DFT results

When SrTiO3 (cubic, Pm-3m) at ambient pressure is measured, the static permittivity is 300. At the PBEsol level, strontium titanate (P4mm) (at 6 GPa) (remark: doubtful) shows a static dielectric constant κ of 302.5. At the PBEsol level, TaRu3O8 (Cmmm) shows a calculated band gap of 0.00 eV. At the SevenNet-l3i5 (machine-learned potential) level, La2LuScO6 (P-6m2) shows a formation energy of -3.51 eV/atom. According to PBEsol, MoAg (Cmmm) (+0.8% (001) biaxial strain) has a lattice constant a of 3.429 angstrom, a length of lattice vector b of 4.048 angstrom, a cell length c of 4.579 angstrom, a ρ_calc of 10.65 g/cc, a mean nearest-neighbour distance of 2.653 angstrom and a shortest Mo–X distance (X in the first shell) of 2.653 angstrom. According to r2SCAN+D3(BJ), TaIrTe4 (Pmn21) (-2% biaxial strain in the (001) plane) has a maximum first-shell Te–neighbour separation r_max of 2.871 angstrom and a lattice strain Δd/d0 of the (001) planes of 1.792 %. At the PBEsol level, Ta2Zr3MoC6 (P3m1) shows a formation energy of -0.71 eV/atom. At the r²SCAN level, WMoO6 (Imma) (at 1.5 GPa) shows a mean atomic volume of 13.9 Å³ per atom. At the PBE level, InC (Fm-3m) shows a bulk modulus B of 124 GPa. According to PET-OMat-S (machine-learned potential), a free-standing 2D crystal of VSn2S6 (ε_biax = +2% in plane) has a strain energy per atom of 7.416 meV per atom and an average in-plane stress σ2D (+ tensile, − compressive) of 1.509 N/m. According to r²SCAN, NaBiTi2O6 (C2/m) has a shortest distance between bismuth and a neighbouring atom of 2.307 angstrom. According to PBE+U, Mn2TiV2O8 (P21/c) has a formation energy of -2.49 eV/atom. Experiment gives GeS0.25Se0.75 (alloy, Pnma) a band gap of 1.27 eV (nanostructure, diffuse reflectance). According to GW (G0W0@PBE), Ge4SSe3 (Pmm2) has a calculated band gap of 0.68 eV. At the PET-OMat-S (machine-learned potential) level, Ru7Co (Amm2) ([001] axis strained uniaxially by +0.5%) shows a mean atomic volume of 13.4 Å³ per atom. At the PBEsol level, MgAl2TiO6 (R-3) shows a ρ_calc of 3.717 g/cc, a mean nearest-neighbour distance of 1.874 angstrom, a lattice constant a of 4.976 angstrom, a cell length c of 13.88 angstrom and an Al-site bond length averaged over the 3 nearest neighbours of 1.838 angstrom. Measurements on unstrained SiO2 (low quartz (α-quartz), P3121) find a = 4.913 Å. Measurements on unstrained SiO2 (α-quartz (low quartz), P3121) find a density of 2.65 g/cm³. According to PBE, α-quartz silica (P3221) (+2% (0001) biaxial strain) has a lattice constant a of 5.130 angstrom, a cell length c of 5.495 angstrom, a ρ_calc of 2.390 g/cc, a mean nearest-neighbour distance of 1.627 angstrom, a shortest Si–X distance (X in the first shell) of 1.627 angstrom and a maximum first-shell Si–neighbour separation r_max of 1.628 angstrom. At the PET-OMat-S (machine-learned potential) level, Mg4S2SeTe (Imma) (Imma atomic arrangement with 46% mixed pairs) shows an energy relative to the Cmmm ordering of -23.83 meV per atom.